First-principles data

Within DFT (r2SCAN), diplatinum silicide (#139) is found to have an a-axis length of 3.953 Å and a c-axis length of 5.950 Å. Measurements on it find a = 3.933, c = 5.91 Å.

diaspore (AlO(OH)) (Pnma) was studied in DFT (PBEsol), where its a-axis length equals 9.420 Å, its lattice constant b equals 2.847 Å and its c-axis length equals 4.368 Å. Experiment gives it a = 9.421, b = 2.845, c = 4.401 Å (diffraction, on the paper's own axes).

Within rVV10, tetragonal strontium acetylide is found to have an a-axis length of 4.105 Å and a c-axis length of 6.804 Å. Measurements on it find a = 4.11, c = 6.68 Å (tetragonal).

Within hybrid DFT (HSE06), orthorhombic copper metagermanate is found to have an a-axis length of 9.036 Å, a lattice constant b of 2.946 Å and a c-axis length of 4.944 Å. Measurements on it find a = 8.475, b = 2.943, c = 4.802 Å (on the paper's own axes).